When the (011̄2) facet of TcMnO₃ (R3c, rhombohedral) is calculated with DFT (r2SCAN) (remark: may be polar), the specific surface energy is 1.4 J/m2. We ran r2SCAN+rVV10 on SnAgBr₃ (R3c, rhombohedral) and found that its density ρ is 4.98 g/cc, its energy relative to the most stable decomposition products is 39 meV/atom and its cohesion energy is 2.85 eV per atom. We ran DFT (r2SCAN) on Hf2Ir6B (Fm-3m) and found that its magnetic moment is 0.0 μB/atom. When SiO2 (P42/mnm) is measured, the volume is 7.77 Å³/atom (diffraction). When stishovite (SiO2) (P42/mnm) is calculated with PBE0, the mean atomic volume is 8 Å³ per atom.